Calculated properties

Compound & Symmetry & System & Method & Mean atomic volume [Å3/atom] & measured \\
\hline
monoclinic ordered Ge0.25Si0.75O2 & C2 & - & LDA & 12.9 & - \\
orthorhombic ordered Zr0.25Ti0.75Si2 & C222 & biaxial ε∥ = +1.5%, (001) plane & LDA & 14.5 & - \\
trigonal Hg1 Mg2 Pt2 Si2 Tl1 & P3m1 & - & PBE & 20.8 & - \\
monoclinic Bi2 Cd3 Cl8 S2 & C2/m & - & r2SCAN+rVV10 & 25.9 & - \\
orthorhombic As2 Ca1 Co3 Sm1 & Pmma & - & PBE & 17.5 & - \\
hexagonal ordered Ta0.5Nb0.5C & P-6m2 & - & r2SCAN & 13.1 & - \\
trigonal ordered Sn0.5Si0.5O2 & P-3m1 & - & r2SCAN & 21.7 & - \\
SrCl2 & Pnnm & - & PET-OMAD-S (machine-learned potential) & 32.5 & SrCl2 (Fm-3m): volume 28.23 Å³/atom (diffraction) \\
orthorhombic Ag3 Cd1 & Pnnm & biaxial ε∥ = +0.5%, (100) plane & PBE & 18.9 & - \\
tetragonal Al1 Bi2 Cl2 Pd3 & I-4m2 & P = 0.5 GPa & PBE+D3(BJ) & 21.5 & - \\
Ti7V & P-6m2 & -1% biaxial strain in the (0001) plane & MEAM (force field) & 16.9 & - \\
cubic Fe1 Ni1 & Pm-3m & - & PBE & 11.6 & Fe1 Ni1 (P4/mmm): volume 11.49 Å³/atom (diffraction) \\
SnHfO2S & P4/mmm & - & r2SCAN & 17.1 & - \\
hexagonal Ag1 Si1 Y1 & P-62m & - & PET-MAD-S 1.6 (machine-learned potential) & 20.1 & - \\
NbW3Mo2 & Amm2 & - & PET-MAD-S 1.6 (machine-learned potential) & 16.2 & - \\
orthorhombic ordered Cd0.2Mg0.8S0.2Se0.8 & Imm2 & - & PBE & 26.7 & - \\
Li3AsTe4 & I-42m & - & PBE & 31.0 & - \\
TaNb5C6 & P-6 & - & PBEsol & 11.9 & - \\
orthorhombic Ba1 Fe1 O5 Y2 & Immm & - & PBEsol & 13.4 & - \\
tetragonal Al2 O6 Sr1 Zr1 & P4/mmm & P = 6 GPa & PET-MAD-S 1.6+D3(BJ) (machine-learned potential) & 9.7 & - \\
tetragonal ordered Sc0.5Ga0.5NO4 & P-4 & - & MACE-MPA-0 (machine-learned potential) & 12.6 & - \\
Heusler LuCu2In & - & P = 5 GPa & PET-MAD-S 1.6 (machine-learned potential) & 16.3 & LuCu2In (Fm-3m) at ambient pressure: volume 17.24 Å³/atom (diffraction) \\
trigonal C1 O8 Si3 & P3m1 & - & MACE-MPA-0 (machine-learned potential) & 15.3 & - \\
Co2PtCu & Cm & - & MACE-MPA-0 (machine-learned potential) & 12.6 & - \\